Formula	Space group	Case	Method	Remark	Result	experiment
Zn2HfSnO6	R3	+1.6% biaxial strain in the (10-10) plane	DFT (r2SCAN)	doubtful	hole effective mass (harmonic mean over directions) 1.899 mₑ	-
NW	P6<sub>3</sub>mc	-	DFT (LDA)	doubtful: it includes the strain energy of another functional's geometry	heat of formation -0.44 eV atom⁻¹	NW (δ, WC-type, P-6m2): formation enthalpy -24.5 kJ/mol (298 K)
C<sub>2</sub>HfMo<sub>2</sub>Si	P3m1	-	MACE-MPA-0 (machine-learned potential)	without LO-TO splitting	highest Γ-point phonon frequency 573 cm^-1	-
ordered Si<sub>0.5</sub>Ge<sub>0.5</sub>	I2<sub>1</sub>2<sub>1</sub>2<sub>1</sub>	-	DFT (PBEsol)	without LO-TO splitting	highest Γ-point phonon frequency 472 cm^-1	Si0.5Ge0.5 (diamond-type random alloy, Fd-3m): highest zone-centre phonon 490 cm⁻¹ (film, 300 K, Raman scattering)